When δ-AuSn (P63/mmc) (at 6 GPa) is calculated with PBEsol, the basal-plane ρλ is 10.06 10⁻¹⁶ Ω m² and the ρ_0 × λ (∥ c) is 11.63 10⁻¹⁶ Ω m². When reidite (ZrSiO4) is calculated with PBEsol, the theoretical band gap E_g is 4.24 eV. In experiments on ZrSiO4 (I41/amd), the band gap is 7.1 eV (estimate from synchrotron-excited luminescence spectra). When N4 Ti1 Zr3 (I4/mmm) is calculated with PBEsol, the phonon resistivity ρ_ph perpendicular to c at room temperature is 18.37 micro-ohm cm, the phonon-induced electrical resistivity in the c direction at room temperature is 17.64 micro-ohm cm, the dimensionless electron–phonon coupling λ_el-ph is 0.842 and the electron mean free path at room temperature is 3.913 nm. When Mg1 Ni1 P1 (F-43m) is calculated with LDA, the E_f is -0.52 eV/atom. When rhombohedral KNbO3 (R3m) (-0.75% (0001) biaxial strain) is calculated with HSE06@PBE, the theoretical band gap E_g is 3.95 eV. When tetragonal CsAuI3 perovskite is calculated with PBEsol, the Debye temperature Θ_D from the average sound velocity is 98.15 K. When In1 N2 Sc1 (R3m) (at a pressure of 5 GPa) is calculated with vdW-DF-cx, the conduction-band effective mass is 0.21 mₑ. When Al3 As4 Ga1 (P-43m) is calculated with PBEsol, the bulk modulus is 71 GPa. When rock-salt ScN is calculated with LDA, the mean density of states in a window of roughly ±0.2 eV centred on E_F is 0.034 states/eV per atom. When TaAl (Pm-3m) is calculated with PBE (remark: doubtful), the mean Fermi velocity ⟨v_F⟩ is 4.558 10⁵ m/s. When zinc-blende ZnSe (F-43m) (+2% biaxial strain in the (111) plane, other dimensions held) is calculated with AM05, the strain-induced change in total energy is 7.537 meV/atom and the avg. in-plane stress (+ = tension) is 2.746 GPa. We ran revPBE on Cs1 S2 (I4/mmm) and found that its E_f is -0.71 eV/atom. When Al2 Y1 (Fd-3m) is calculated with PBEsol (remark: without LO-TO splitting), the maximum zone-center phonon frequency (no LO-TO splitting) is 398 cm-1. We ran PBEsol on Ge1 N2 Zn1 (R-3m) (-1% (0001) biaxial strain) and found that its VRH shear modulus G is 109.1 GPa, its VRH Young's modulus is 283.0 GPa, its C11 is 481.9 GPa, its C12 is 140.1 GPa and its C13 is 102.2 GPa. When Al2 In1 N2 Sb1 (I-4m2) is calculated with PET-OMAD-S (machine-learned potential), the lowest optical phonon frequency at Γ (imaginary shown as negative) is 90.49 cm-1. We ran PBE on In1 Sb1 and found that its atomic volume is 36.1 Å³/atom. In experiments on it, the volume is 33.85 Å³/atom (diffraction).